Simulation summary

zinc-blende GaAs in F-43m / DD-r2SCANH with spin-orbit coupling / calculated band gap: 1.24 eV; vs experiment: band gap = 1.43 eV (sphalerite, at Γ)
ScTe3 in Cmcm / r2SCAN+rVV10 / calculated band gap: 0.00 eV
Ba2Mg(AsO4)2 in P21/c / r2SCAN / calculated band gap: 4.50 eV
La4Pd3Sn in Pmm2 / BEEF-vdW / calculated band gap: 0.00 eV
AgSn11O24 in P2/m / HSE06 / calculated band gap: 1.05 eV
LuAsSe in Pnma / HSE06 / calculated band gap: 0.00 eV
BeAl2SiN4 in I-42m, start: r²SCAN / GW (G0W0@r2SCAN) / calculated band gap: 5.51 eV
SrMg in Pm-3m / r2SCAN+rVV10 / calculated band gap: 0.00 eV
RbNdS2 in R-3m / r2SCANh (remark: 4f levels left out) / calculated band gap: 3.19 eV
CsAuTe2Se in C2/c / G0W0 with spin-orbit coupling / calculated band gap: 1.41 eV
ZnIrB4C16N16 in C2/m / HSE06 / calculated band gap: 2.82 eV
Ag16Ga8B8SeS31 in P1 / r2SCANh / calculated band gap: 2.77 eV
LaBi2O4I in P4/mmm / HSE06 / calculated band gap: 1.99 eV
Cu8Pt(BC4N4)7(CN)4 in P-42m / HSE06 / calculated band gap: 0.00 eV
Ca2MgPt3 in R-3m / r2SCAN / calculated band gap: 0.00 eV
Cd2Ga2S5 in R3m / HSE06 / calculated band gap: 0.00 eV
Cs16NaCu15Se16 in C2/m / HSEsol / calculated band gap: 2.49 eV
o-MoRuP / r2SCAN / calculated band gap: 0.00 eV; vs experiment: band gap = 0 eV (a metal, no gap)
Mg8Al8AsO8N7 in P1 / DD-r2SCANH with spin-orbit coupling / calculated band gap: 4.43 eV
ZnBeTe2 in P-4m2 / r2SCAN / calculated band gap: 2.08 eV
Pb3TiO5 in P21 / r2SCAN+rVV10 / calculated band gap: 2.96 eV
RbBiSiS4 in P21/c / G0W0 with spin-orbit coupling / calculated band gap: 2.83 eV
Y17BiIr6O36 in P1 / DD-r2SCANH with spin-orbit coupling / calculated band gap: 3.68 eV
Sc3O4Br in Cmcm / r2SCAN / calculated band gap: 4.59 eV